Computed values

PBEsol+D3(BJ) gives Ag2Ba2SeTeF2 [P4mm, No. 99] an electron effective mass of 0.28 m_e.
DFT-PBEsol predicts that Ag2ScMg [Fm-3m, No. 225] (at the lattice parameters of MgScCu2) has a resistivity at 300 K of 10.4 μΩ cm.
DD-RSH-CAM predicts that Mg2CaH6 [P4/mmm, No. 123] (+1.6% (110) biaxial strain) has a calculated smallest direct gap of 4.616 eV.
DFT-PBEsol gives Ti4S7O [P1, No. 1] a lowest optical phonon at the zone centre (negative if imaginary) of -32.62 cm⁻¹.
DFT-r2SCAN predicts that Au2K3I [P4/mmm, No. 123] has a density of 5.254 g/cm³, a mean distance to the nearest neighbour of 3.493 Å, a lattice constant a of 4.096 Å, a lattice constant c of 12.02 Å and a mean distance from the K site to its 14 nearest neighbours of 3.756 Å.
DFT-r2SCAN gives BiAuRbCs [Ama2, No. 40] (remark: doubtful) a mean electronic relative permittivity of 7.205 and a long-wavelength refractive index (mean over directions) of 2.684.
DFT-PBEsol gives Sn2BeMgP4 [I-4, No. 82] (remark: without LO-TO splitting) a highest zone-center phonon of 543 cm-1.
DFT-PBEsol gives Ruddlesden–Popper Ti2Sr3O7 (+0.75% shear deformation between [100] and [001]) a lowest optical phonon at the zone centre (negative if imaginary) of 82.68 cm⁻¹, a mean electronic relative permittivity of 5.439 and a long-wavelength refractive index (mean over directions) of 2.332. Measurements on unstrained Ti2Sr3O7 (I4/mmm) find an electronic permittivity of 4.7 (powder, infrared reflectivity fit).
DFT-r2SCAN gives Al3IrCa [I4mm, No. 107] a density of 5.337 g/cm³, a mean distance to the nearest neighbour of 2.596 Å, a lattice constant a of 4.219 Å, a lattice constant c of 10.95 Å and a mean distance from the Al site to its first shell of neighbours of 2.463 Å.
r²SCAN+SOC predicts that WPt [Pmma] (on the lattice of TaPt) has a density of states within about 0.2 eV of the Fermi level of 0.645 states/eV per atom and a mean Fermi velocity of 3.827 10⁵ m/s.
DFT-HSE06 gives HfZn [P4/mmm] (on the lattice of TiZn) a density of states within about 0.2 eV of the Fermi level of 0.579 states/eV per atom and a mean Fermi velocity of 5.625 10⁵ m/s.
EAM (force field) predicts that Cu5Ta [P-62m, No. 189] has a shear modulus (Hill average) of 51.01 GPa, a Young's modulus (Hill average) of 135.8 GPa, an elastic constant C11 of 200.0 GPa, an elastic constant C12 of 108.3 GPa, an elastic constant C13 of 81.56 GPa and an elastic constant C33 of 264.8 GPa.